Simulation summary

1. cubic carbon (C) in Fd-3m, under 2 GPa: DFT (PBE) ⟨ε∞⟩ 5.850, n_avg (long-wavelength limit, mean over directions) 2.419, refractive index difference ne − no 0.000; vs measured: C (Fd-3m) at ambient pressure: electronic permittivity 5.7; C (diamond, Fd-3m) at ambient pressure: refractive index 2.417 (visible light); C (graphite, P63/mmc) at ambient pressure: size of the birefringence 0.5 (single crystal)